formula & symmetry & case & functional & remark & result & measured \\
\hline
trigonal cesium platinum carbide (Cs2PtC2) & P-3m1 & - & PBEsol & without LO-TO splitting & maximum zone-center phonon frequency (no LO-TO splitting) 1796 cm⁻¹ & highest zone-centre phonon 1835 cm⁻¹ (powder, Raman) \\
tetragonal intermetallic LaMnGa2 & P4/mmm & - & LAK & - & magnetic moment per atom 0.90 μB per atom & - \\
rhombohedral magnesium zinc oxide (MgZnO2) & R-3m & +2% uniaxial strain along [0001] & PBEsol & without LO-TO splitting & maximum zone-center phonon frequency (no LO-TO splitting) 609 cm⁻¹ & - \\
LiNbO3-type FeTiO3 & - & +2.4% uniaxial strain along [0001] & PBE & - & cell volume per atom 10.5 Å³/atom & unstrained FeTiO3 (R-3): volume 10.53 Å³/atom (diffraction) \\
monoclinic Co2GeSi & P2_1 & -1% biaxial strain in the (001) plane & PBEsol & - & distance from Si to its farthest first-shell neighbor 2.818 Å; strain perpendicular to the (001) plane 0.959 % & - \\
cubic intermetallic AgCo3 & Pm-3m & - & PBE & - & elastic stiffness constant C12 132.4 GPa; elastic stiffness constant C44 104.1 GPa; largest local magnetic moment (spin contribution) 1.766 μB; Poisson's ratio νH in the Hill approximation 0.300; longitudinal sound speed in the polycrystalline material 5.311 km/s; polycrystalline transverse sound velocity 2.840 km/s & - \\
monoclinic Sn2CSiO8 & C2 & - & PBE & - & cell volume per atom 14.3 Å³/atom & - \\
hexagonal sodium monosulfide & P6_3/mmc & - & PBEsol & - & calculated smallest direct gap 1.514 eV & - \\
hexagonal potassium barium ruthenium oxide (KBa3Ru2O9) & P6_3/mmc & - & MACE-MPA-0 (machine-learned potential) & - & elastic stiffness constant C44 26.49 GPa; Poisson's ratio νH in the Hill approximation 0.292; longitudinal sound speed in the polycrystalline material 4.507 km/s; polycrystalline transverse sound velocity 2.444 km/s; Debye temperature (elastic) 311.1 K & - \\
L10 NiFe & P4/mmm & at 6 GPa & PBEsol & - & density of states within about 0.2 eV of the Fermi energy 0.634 states/eV per atom; average vF 4.540 10⁵ m/s; spin polarization P close to the Fermi level -23.78 %; largest local magnetic moment (spin contribution) 2.472 μB & Fe0.5Ni0.5 (alloy, Fm-3m) at ambient pressure: ordered moment 2.54 μB (single crystal, for Fe, 300 K, disordered, neutron scattering) \\
trigonal gallium aluminum antimonide (GaAl2Sb3) & P3m1 & +2.4% uniaxial strain along [0001] & PET-OMAD-S (machine-learned potential) & without LO-TO splitting & maximum zone-center phonon frequency (no LO-TO splitting) 309 cm⁻¹ & - \\
Ga2NP & P3m1 & -1.2% biaxial strain in the (0001) plane & PBEsol & - & strain perpendicular to the (0001) plane 0.565 % & - \\
Zr3TiSi4 & Pm & - & LDA & doubtful: it includes the strain energy of another functional's geometry & ΔEf -0.96 eV atom⁻¹ & - \\
trigonal Ge3Pb2C3 & P3m1 & - & PBEsol & - & density of states within about 0.2 eV of the Fermi energy 0.346 states/eV per atom & - \\
Lu2AsPO8 & I-4m2 & - & PBEsol & without LO-TO splitting & maximum zone-center phonon frequency (no LO-TO splitting) 1024 cm⁻¹ & - \\
MgZnSi2N4 & P21 & +1.5% biaxial strain in the (001) plane & PBEsol+D3 & - & calculated band gap 3.66 eV & - \\
W2S3Se & - & sheet, +3% uniaxial strain along a shortest lattice vector, other dimensions held & LDA & - & strain energy per atom 11.01 meV/atom; uniaxial stress (tension positive) 4.094 N/m & - \\
tetragonal TiHfPbCaO6 & P-42_1m & - & PBEsol+U & - & cell volume per atom 12.5 Å³/atom & - \\
orthorhombic Hg4CdSTe4 & Imm2 & - & PBE & - & calculated density 7.049 g/cm3; average nearest-neighbor distance 2.762 Å; lattice parameter along the a axis 4.598 Å; unit cell dimension b 23.02 Å; c-axis lattice parameter 6.486 Å; mean distance between the mercury site and the 4 closest atoms 2.835 Å & - \\
tetragonal Cs2SiBrI5 & I4mm & - & PET-OMAD-S (machine-learned potential) & - & K0 10 GPa & - \\
tetragonal beryllium manganese cobalt carbide (BeMn2Co5C2) & P4/mbm & - & PBE & - & ΔEf -0.01 eV atom⁻¹ & - \\
YInB2N4 & P2/m & - & PBEsol & doubtful & CBM effective mass 0.43 m_e & - \\
monoclinic barium lanthanum manganese oxide (Ba2LaMnO5) & P2_1 & - & PBE+U & - & ΔEf -2.95 eV atom⁻¹ & - \\
cubic TiGeSi4N8 & F-43m & - & PBEsol & - & Poisson's ratio νH in the Hill approximation 0.242; longitudinal sound speed in the polycrystalline material 10.50 km/s; polycrystalline transverse sound velocity 6.124 km/s; Debye temperature (elastic) 972.7 K & - \\
orthorhombic potassium lanthanum hafnium oxide (KLaHf2O6) & Amm2 & - & SCAN & - & directionally averaged hole effective mass (harmonic mean) 1.374 m_e & - \\
trigonal GaIn3Te2Se2 & P3m1 & +1% biaxial strain in the (0001) plane, other dimensions held & HSE06@PBE & doubtful: a single step from semilocal orbitals may not be sound here & calculated band gap 0.57 eV & - \\
tetragonal bismuth scandium aluminum oxide (Bi2ScAlO6) & P4/mmm & - & PBE & - & calculated density 8.000 g/cm3; average nearest-neighbor distance 2.079 Å; lattice parameter along the a axis 5.526 Å; c-axis lattice parameter 3.983 Å; mean distance between the scandium site and the 6 closest atoms 2.031 Å & - \\
H2CdO2 & P-3m1 & - & rev-vdW-DF2 & - & ΔEf -1.11 eV atom⁻¹ & formation enthalpy -561 kJ/mol (hexagonal, 298 K) \\
α-caustic soda & - & - & GW (G0W0@PBE) & - & calculated smallest direct gap 5.722 eV & - \\
trigonal Hf2S2SeTe & P3m1 & - & PBE & doubtful: it includes the strain energy of another functional's geometry & ΔEf -1.39 eV atom⁻¹ & - \\
hexagonal tantalum niobium carbide (TaNbC2) & P-6m2 & - & PET-MAD-S 1.6 (machine-learned potential) & without LO-TO splitting & maximum zone-center phonon frequency (no LO-TO splitting) 695 cm⁻¹ & - \\
GeZrO4 & P4/mmm & - & SevenNet-l3i5 (machine-learned potential) & - & ΔEf -2.09 eV atom⁻¹ & - \\